Computed values

- GaBiO2S (P4mm): rVV10 volume per atom 16.9 A^3/atom
- chalcostibite copper antimony disulfide, +1% uniaxial strain along [001]: r²SCAN (remark: without LO-TO splitting) top zone-centre optical mode 340 1/cm [measured: CuSbS2 (orthorhombic chalcostibite, Pnma): highest zone-centre phonon = 332 cm⁻¹ (film, Raman spectroscopy)]
- ZnCd5 (P-6m2): r²SCAN volume per atom 20.5 A^3/atom
- scandium niobate (C2/m), +2.4% biaxial strain in the (001) plane, other dimensions held: MACE-MPA-0 (machine-learned potential) minimum optical phonon frequency ω_min at the Γ point (imaginary modes negative) 35.45 1/cm